First-principles data

When Li2Pt (P6/mmm) is calculated with PBE, the volume is 13.8 Å³/atom. Experimentally, it has a volume of 13.52 Å³/atom (diffraction).

When Ta2O5 (Pmmn) (at 10 GPa) is calculated with PBEsol, the density is 7.895 g/cm³, the mean distance to the nearest neighbour is 1.911 Å and the shortest distance from Ta to another atom is 1.878 Å. In experiments on Ta2O5 (tantite) at ambient pressure, the density is 8.45 g/cm³ (calculated from X-ray cell).

We ran PBEsol on RuCo (Pm) and found that its shortest distance from Ru to another atom is 2.512 Å.

We ran r2SCAN on Y3InN4 (R-3m) and found that its lattice constant a is 3.443 Å, its lattice constant c is 33.05 Å, its density is 6.425 g/cm³, its mean distance to the nearest neighbour is 2.411 Å, its shortest distance from Y to its first shell of neighbours is 2.399 Å and its longest distance from Y to its first shell of neighbours is 2.445 Å.

We ran PET-OMat-S (machine-learned potential) on SrHfO3 (Pm-3m) (at 20 GPa) and found that its volume is 12.8 Å³/atom.

We ran LDA on ordered In0.5Ga0.5Sb (P3m1) (remark: without LO-TO splitting) and found that its highest zone-center phonon frequency is 215 cm-1.

We ran rVV10 on GeScGaS4 (R3m) and found that its density of states within about 0.2 eV of the Fermi level is 0.206 states/eV per atom.

When Li3AuF4 (I4/mmm) is calculated with PET-MAD-S 1.6 (machine-learned potential), the lowest optical phonon at the zone centre (negative if imaginary) is -169.4 cm⁻¹.

When Ti2NO (R-3m) (in the Zr2NO lattice) is calculated with r2SCAN, the density of states within about 0.2 eV of the Fermi level is 0.482 states/eV per atom and the mean Fermi velocity is 3.815 10⁵ m/s.

When dhcp copper (ε_[11-20] = +0.5%, uniaxial) is calculated with GFN1-xTB (tight binding), the energy relative to the unstrained cell is 0.072 meV/atom and the uniaxial stress, positive in tension is 0.303 GPa.

When ordered Cd0.25Zn0.75Te (Cm) (-2.25% equibiaxial strain in (001)) is calculated with revPBE, the calculated smallest direct gap is 1.159 eV.

We ran r2SCAN on Na2Zn2O3 (P43212) (+1% biaxial strain in the (100) plane) and found that its lattice constant c is 9.453 Å, its density is 4.159 g/cm³, its mean distance to the nearest neighbour is 2.045 Å, its shortest distance from Na to its first shell of neighbours is 2.305 Å, its longest distance from Na to its first shell of neighbours is 2.492 Å and its strain normal to the (100) plane is -0.972 %.

When Sr3Hf2TaO9 (P-3m1) is calculated with SevenNet-0 (machine-learned potential), the formation energy is -3.21 eV/atom.

When EuCo8P5 (Pmmn) is calculated with PBE+U, the formation energy is -0.68 eV/atom.

When Ni4TiSiO8 (F-43m) is calculated with MACE-MPA-0 (machine-learned potential), the shear modulus (Hill average) is 75.28 GPa, the Young's modulus (Hill average) is 197.3 GPa, the elastic constant C11 is 280.5 GPa, the elastic constant C12 is 120.5 GPa, the elastic constant C44 is 72.30 GPa and the Poisson's ratio (Hill average) is 0.311.

We ran PBEsol on Cr2FeCoO6 (R3) (biaxially strained by +1% in the (11-20) plane, cell otherwise fixed) and found that its mean distance to the nearest neighbour is 1.925 Å, its shortest distance from Co to its first shell of neighbours is 1.960 Å and its longest distance from Co to its first shell of neighbours is 2.020 Å.

When ordered Hf0.2Ti0.8N (R-3m) (ε_[11-20] = +1.5%, uniaxial) is calculated with PBE, the volume is 10.1 Å³/atom.

We ran GLLB-SC on Sr2OCl2 (Cmmm) (at p = 6 GPa) and found that its mean electron effective mass is 0.63 m_e.

When TiSnO4 (Pnc2) is calculated with PBE, the volume is 11.5 Å³/atom.

When rock-salt GaN (Fm-3m) is calculated with LDA, the volume is 9.3 Å³/atom. Measurements on GaN (P63mc) find a volume of 11.52 Å³/atom (diffraction).

When AlB3N4 (P3m1) (-2% equibiaxial strain in (11-20)) is calculated with GFN1-xTB (tight binding), the energy relative to the unstrained cell is 12.27 meV/atom and the mean in-plane stress, positive in tension is -14.02 GPa.

When AlNb3 (R-3m) is calculated with PBEsol, the density is 7.471 g/cm³, the mean distance to the nearest neighbour is 2.730 Å, the lattice constant a is 9.285 Å, the lattice constant c is 2.730 Å and the mean distance from the Nb site to its 8 nearest neighbours is 2.805 Å. When AlNb3 (A15, Pm-3n) is measured, the density is 7.3 g/cm³.

We ran PBE on NaCuCdTe2 (P-4m2) and found that its hole mass (harmonic mean over directions) is 0.154 m_e.

We ran PBEsol on ReO3-type tungsten trioxide (-0.5% equibiaxial strain in (001)) (remark: without LO-TO splitting) and found that its highest zone-center phonon frequency is 582 cm-1.

When SbSe3 (P4/mmm) (under +1.8% shear between [001] and [100]) is calculated with PBEsol, the mean distance to the nearest neighbour is 2.811 Å, the shortest distance from Se to its first shell of neighbours is 2.794 Å and the longest distance from Se to its first shell of neighbours is 2.888 Å.

We ran PBEsol on a two-dimensional crystal of ordered InSe0.5S0.5 (uniaxial strain ε_yy = +4%, y in-plane and ⊥ shortest lattice vector) (remark: without LO-TO splitting) and found that its highest zone-center phonon frequency is 281 cm-1.

When MnPbO3 (R3m) (in the MnSnO3 lattice) is calculated with PBEsol, the net magnetic moment is 0.60 μB/atom.

We ran PBE on Hf2ZrSiO8 (Cmm2) and found that its formation energy is -3.18 eV/atom.

We ran r2SCAN on SnGe2O6 (C222) and found that its lattice constant a is 5.481 Å, its lattice constant b is 9.826 Å, its lattice constant c is 6.135 Å, its density is 3.619 g/cm³ and its mean distance to the nearest neighbour is 1.753 Å.

When alpha-germanium selenide (Pnma) (ε_[001] = -4.5%, uniaxial) is calculated with MS2, the hole mass (harmonic mean over directions) is 0.245 m_e.

When CaMnPb2 (I-4m2) (+1% equibiaxial strain in (001)) is calculated with PBE, the net magnetic moment is 0.00 μB/atom.

When InGa2AlSb4 (Pm) is calculated with PBEsol (remark: without LO-TO splitting), the highest zone-center phonon frequency is 308 cm-1.